Crystal	Symmetry	System	Method	Computed band gap [eV]	experimental value
SnSi4CGe4	Imm2	-	vdW-DF-C09	0.0	-
Ba1 Ca1 Hf2 O6	P4/mmm	-	HSE06@PBE	5.5	-
cesium cadmium chloride	R3m	at the lattice parameters of CsGeCl3	DFT (LDA)	1.4	unstrained CsCdCl3 (P63/mmc): optical gap = 4.75 eV (optical absorption)
Al2 La1 O6 Y1	R32	under biaxial strain of -2.4% in the (0001) plane	HSE06@PBE	6.4	-
Lu1 O8 Si2 Ta1	I-4m2	-	DFT-PBE	3.6	-
Sc2GaAlS6	R3	+2% uniaxial strain along [0001]	GW (G0W0 from PBE)	2.7	-
rutile MgF2	P42/mnm	-	DFT (r2SCAN)	7.8	optical gap = 11.8 eV (single crystal)
Hf1 N5 Nb1 Ti2 Zr1	Imm2	uniaxially strained by +2% along [010]	DFT-PBEsol	0.0	-
LaHF	F-43m	at 12 GPa	DFT-PBE	0.0	-
sodium chromite	C2/m	-	DFT-PBEsol	1.4	-
cubic BTO	Pm-3m	under biaxial strain of +1% in the (001) plane	DFT-PBEsol	1.6	unstrained BaTiO3 (Pm-3m): band gap = 3.41 eV (thermal gap from high-temperature equilibrium conductivity (above 600 C), conductivity minimum vs PO2)
Hf1 Mn1 V1	Imma	uniaxially strained by +1% along [001]	DFT-PBE	0.0	-
Ta2V3CN4	P3m1	+2.4% biaxial strain in the (10-10) plane, other dimensions held	DFT-PBE	0.0	-
As2 Ga3 P1	P6_3mc	under biaxial strain of -0.8% in the (10-10) plane	DFT-PBE	0.5	-
Mn2SSe	P4mm	+0.5% biaxial strain in the (001) plane	rVV10	0.5	-
PbSi3C2Ge2	Amm2	-	SCAN	0.0	-
KLaTiO4	P4/nmm	-	B3LYP	4.3	band gap = 4.09 eV (powder)
CuAu-ordered InGaSb2	P-4m2	-	hybrid DFT (HSE06)	0.2	Ga0.5In0.5Sb (alloy, F-43m): band gap = 0.43 eV
Hg2P3Cl	C2/c	+0.8% uniaxial strain along [100]	HSE06@PBE	1.6	-
C40 chromium disilicide	-	-	hybrid DFT (HSE06)	1.4	band gap = 0.3 eV (300 K)
zirconium diselenide	P2_1/c	-	hybrid DFT (HSE06)	1.0	ZrSe2 (P-3m1): band gap = 1.2 eV
N8 Pb1 Si5	Pm	-	PBE+D3(BJ)	1.6	-
Mo1 Se1 Te1	P-6m2	under biaxial strain of -2% in the (0001) plane	rev-vdW-DF2	0.4	-
Se4 V1 Zr1	Pc	under biaxial strain of -2.4% in the (001) plane	hybrid DFT (HSE06)	0.0	-
Nb1 S1 Se1	R3m	under biaxial strain of -1.6% in the (0001) plane	DFT (LDA)	0.0	-
Cl2 Cu1 Li1	R-3m	under 12 GPa	PW91	2.6	-
indium nitride	F-43m	-	hybrid DFT (HSE06)	0.5	band gap = 0.61 eV (zincblende, direct)
monoclinic copper germanium sulfide	-	-	hybrid DFT (HSE06)	1.2	band gap = 1.59 eV (exciton photoluminescence)
ordered CdSe0.5Te0.5	Pmmn	-	hybrid DFT (HSE06)	0.0	-
Al1 V1 Zn2	P4/mmm	-	DFT-PBEsol	0.0	-
Ni3 S1 Se2	Cmcm	-	DFT-PBE	0.0	-
Cl1 Cu2 N1	P3m1	-	DFT-PBEsol	0.0	-